DFT results

Compound	Space group	System	Theory	Remark	Result	experiment
MnMoN₂	P-6m2	-	MACE-MPA-0 (machine-learned potential)	not the ground state	c44 145.9 GPa; Poisson's ratio νH in the Hill approximation 0.238; longitudinal sound velocity vl (polycrystalline) 7.816 km/s; vt (polycrystal) 4.580 km/s; Debye temperature derived from elastic moduli 721.1 K	-
CdZn₃O₄	P4/mmm	-	MACE-MPA-0 (machine-learned potential)	-	c44 60.47 GPa	-
LaTiGa₄	P6/mmm	-	PET-OMat-S (machine-learned potential)	-	c44 67.71 GPa; Poisson's ratio νH in the Hill approximation 0.288; longitudinal sound velocity vl (polycrystalline) 4.386 km/s; vt (polycrystal) 2.393 km/s; Debye temperature derived from elastic moduli 294.6 K	-
Pd6Ge2Si	P-6	-	PET-OMat-S (machine-learned potential)	-	c44 72.02 GPa	-
Ba₂ScVN₄	P4mm	-	PET-OMAD-S (machine-learned potential)	-	c44 33.47 GPa	-
FeCoB₂	I-4m2	-	PET-OMat-S (machine-learned potential)	-	c44 168.3 GPa; Poisson's ratio νH in the Hill approximation 0.269; longitudinal sound velocity vl (polycrystalline) 8.045 km/s; vt (polycrystal) 4.520 km/s; Debye temperature derived from elastic moduli 751.8 K	-
In₄SeS₃	P3m1	-	PET-OMAD-S+D3(BJ) (machine-learned potential)	-	c44 12.88 GPa; Poisson's ratio νH in the Hill approximation 0.294	-
Sr₂SnNbO₆	P4/mmm	-	MACE-MPA-0 (machine-learned potential)	-	c44 54.70 GPa	-
Al₄P₃As	I-42m	-	MACE-MPA-0 (machine-learned potential)	-	c44 60.07 GPa; Poisson's ratio νH in the Hill approximation 0.302; HV (empirical estimate) 6.524 GPa; longitudinal sound velocity vl (polycrystalline) 7.524 km/s; vt (polycrystal) 4.008 km/s; Debye temperature derived from elastic moduli 481.1 K	-
Ag₆InAu	P4/mmm	-	PET-OMAD-S (machine-learned potential)	-	c44 45.28 GPa; Poisson's ratio νH in the Hill approximation 0.358; longitudinal sound velocity vl (polycrystalline) 3.704 km/s; vt (polycrystal) 1.741 km/s; Debye temperature derived from elastic moduli 226.1 K	-
NiAl	P4/mmm	on the lattice of TiAl	EAM (force field)	-	c44 6.10 GPa; Poisson's ratio νH in the Hill approximation 0.409	unstrained NiAl (Pm-3m): Poisson's ratio = 0.313 (polycrystal, 295 K)
Ni₃Pd	P-3m1	-	PET-OMat-S (machine-learned potential)	-	c44 44.78 GPa	-
SrPbSe₂	R-3m	-	MACE-MPA-0 (machine-learned potential)	-	c44 32.92 GPa; Poisson's ratio νH in the Hill approximation 0.249; longitudinal sound velocity vl (polycrystalline) 3.470 km/s; vt (polycrystal) 2.006 km/s; Debye temperature derived from elastic moduli 211.1 K	-
NbNi₉Zn₂	P4/mmm	-	PET-OMat-S (machine-learned potential)	-	c44 115.1 GPa; Poisson's ratio νH in the Hill approximation 0.309; longitudinal sound velocity vl (polycrystalline) 5.679 km/s; vt (polycrystal) 2.984 km/s; Debye temperature derived from elastic moduli 437.7 K	-
In4GaN3As2	R3m	-	PET-MAD-S 1.6 (machine-learned potential)	-	c44 26.39 GPa; Poisson's ratio νH in the Hill approximation 0.357; HV (empirical estimate) 4.282 GPa; longitudinal sound velocity vl (polycrystalline) 4.504 km/s; vt (polycrystal) 2.126 km/s; Debye temperature derived from elastic moduli 266.6 K	-
ZrSi₄C₅	I-4	-	SevenNet-l3i5 (machine-learned potential)	-	c44 119.0 GPa; Poisson's ratio νH in the Hill approximation 0.295; longitudinal sound velocity vl (polycrystalline) 8.897 km/s; vt (polycrystal) 4.797 km/s; Debye temperature derived from elastic moduli 709.5 K	-
FeCo₃Se₈	R-3	-	PET-OMat-S (machine-learned potential)	-	c44 76.55 GPa; Poisson's ratio νH in the Hill approximation 0.239; longitudinal sound velocity vl (polycrystalline) 5.285 km/s; vt (polycrystal) 3.094 km/s; Debye temperature derived from elastic moduli 400.8 K	-
MgCdZn2S4	P3m1	-	MACE-MPA-0 (machine-learned potential)	-	c44 18.62 GPa	-
InB6Sb7	R3m	-	PET-OMat-S (machine-learned potential)	-	c44 1.27 GPa; Poisson's ratio νH in the Hill approximation 0.370	-
Li₂LuCl₅	I4/m	-	SevenNet-l3i5 (machine-learned potential)	-	c44 4.52 GPa; Poisson's ratio νH in the Hill approximation 0.287; longitudinal sound velocity vl (polycrystalline) 3.234 km/s; vt (polycrystal) 1.768 km/s; Debye temperature derived from elastic moduli 202.8 K	-
L10 PdPt	-	-	PET-OMat-S (machine-learned potential)	-	c44 64.18 GPa; Poisson's ratio νH in the Hill approximation 0.398; longitudinal sound velocity vl (polycrystalline) 4.029 km/s; vt (polycrystal) 1.661 km/s; Debye temperature derived from elastic moduli 225.1 K	-
Fe4Co3Ni	P4/mmm	-	EAM (force field)	-	c44 122.6 GPa	-
CsCl-type TaW	-	-	DFT (PBE)	-	c44 72.41 GPa; Poisson's ratio νH in the Hill approximation 0.357; longitudinal sound velocity vl (polycrystalline) 4.434 km/s; vt (polycrystal) 2.088 km/s; Debye temperature derived from elastic moduli 271.9 K	-
rutile GeO2	P42/mnm	-	MACE-MPA-0 (machine-learned potential)	-	c44 138.6 GPa; Poisson's ratio νH in the Hill approximation 0.238; longitudinal sound velocity vl (polycrystalline) 7.955 km/s; vt (polycrystal) 4.666 km/s; Debye temperature derived from elastic moduli 721.4 K	C44 = 161.5 GPa (rutile structure, 298 K), Poisson's ratio = 0.256 (rutile, 293 K, Hill average of single-crystal elastic constants, ultrasonic pulse), longitudinal speed of sound = 8.56 km/s (rutile, 293 K, Hill average of single-crystal elastic constants, ultrasonic pulse), transverse speed of sound = 4.9 km/s (rutile, 298 K), Debye temperature = 773.3 K (rutile, 293 K, from elastic constants, Hill average of single-crystal elastic constants, ultrasonic pulse)
Ga5InN6	P4/mmm	-	PET-MAD-S 1.6 (machine-learned potential)	-	c44 185.1 GPa; Poisson's ratio νH in the Hill approximation 0.261; longitudinal sound velocity vl (polycrystalline) 7.356 km/s; vt (polycrystal) 4.182 km/s; Debye temperature derived from elastic moduli 642.4 K	-
InGa₂Al₃P₆	P31m	-	MACE-MPA-0 (machine-learned potential)	-	c44 36.12 GPa; Poisson's ratio νH in the Hill approximation 0.291; HV (empirical estimate) 6.294 GPa; longitudinal sound velocity vl (polycrystalline) 6.535 km/s; vt (polycrystal) 3.547 km/s; Debye temperature derived from elastic moduli 422.0 K	-
Rh	Fm-3m	-	DFT (PBEsol)	-	c44 213.3 GPa	C44 = 184 GPa (single crystal)
Ba₂AsVO₆	P4/mmm	-	PET-OMat-S (machine-learned potential)	-	c44 95.98 GPa	-
rhombohedral sodium metaniobate	R3c	-	MACE-MPA-0 (machine-learned potential)	-	c44 31.77 GPa; Poisson's ratio νH in the Hill approximation 0.318; longitudinal sound velocity vl (polycrystalline) 5.913 km/s; vt (polycrystal) 3.054 km/s; Debye temperature derived from elastic moduli 437.4 K	-
In₂AlSb₂As	P3m1	-	PET-OMat-S (machine-learned potential)	-	c44 19.47 GPa; Poisson's ratio νH in the Hill approximation 0.288; HV (empirical estimate) 3.281 GPa; longitudinal sound velocity vl (polycrystalline) 3.830 km/s; vt (polycrystal) 2.090 km/s; Debye temperature derived from elastic moduli 218.6 K	-
Fe (elemental iron)	Fm-3m	-	DFT (PBEsol)	doubtful	c44 271.5 GPa; Poisson's ratio νH in the Hill approximation 0.247; longitudinal sound velocity vl (polycrystalline) 7.867 km/s; vt (polycrystal) 4.559 km/s; Debye temperature derived from elastic moduli 699.0 K	Fe (Im-3m): Poisson's ratio = 0.293 (293 K, soft), longitudinal speed of sound = 5.85 km/s (polycrystal, 293 K), transverse speed of sound = 3224 m/s (293 K); Fe (phase not stated): Debye temperature = 470 K (low-temperature limit, approximate)
TiNb₂MoN₄	P3m1	-	PET-MAD-S 1.6 (machine-learned potential)	-	c44 198.9 GPa; Poisson's ratio νH in the Hill approximation 0.209; longitudinal sound velocity vl (polycrystalline) 8.002 km/s; vt (polycrystal) 4.854 km/s; Debye temperature derived from elastic moduli 732.2 K	-